{"compound": "tetragonal calcium chromium fluoride (CaCrF4)", "space_group": "I4/mcm", "method": "DFT-HSE06", "computed smallest valence-to-conduction band separation at the same k-point [eV]": 5.00}
{"compound": "monoclinic TlNi(SO4)2", "space_group": "C2/m", "method": "DFT-HSE06", "computed smallest valence-to-conduction band separation at the same k-point [eV]": 0.59}
{"compound": "monoclinic C8H8ClNO2", "space_group": "P21", "method": "DFT-HSE06", "computed smallest valence-to-conduction band separation at the same k-point [eV]": 3.59, "computed band gap with SOC [eV]": 3.40}
{"compound": "monoclinic GaPO4", "space_group": "P21", "method": "DFT-HSE06", "computed smallest valence-to-conduction band separation at the same k-point [eV]": 6.68, "computed band gap with SOC [eV]": 6.66, "observed": "GaPO4 (P3121): band gap 7.1 eV"}
{"compound": "tetragonal AgGaSiSe4", "space_group": "I-4", "method": "DFT-HSE06", "computed smallest valence-to-conduction band separation at the same k-point [eV]": 2.92, "computed band gap with SOC [eV]": 2.78, "observed": "AgGaSiSe4 (orthorhombic): band gap 2.63 eV"}
{"compound": "orthorhombic gallium chromium sulfide (GaCrS3)", "space_group": "Pnma", "method": "DFT-r2SCAN", "computed smallest valence-to-conduction band separation at the same k-point [eV]": 2.11}
{"compound": "Li2Fe2Mo3O12", "space_group": "Pbcn", "method": "r2SCAN+U", "computed smallest valence-to-conduction band separation at the same k-point [eV]": 2.20}
{"compound": "monoclinic AgBiO(SeO4)", "space_group": "C2/c", "method": "DFT-HSE06", "computed smallest valence-to-conduction band separation at the same k-point [eV]": 1.86, "computed band gap with SOC [eV]": 1.43, "computed direct gap Eg,dir with spin-orbit coupling included [eV]": 1.55}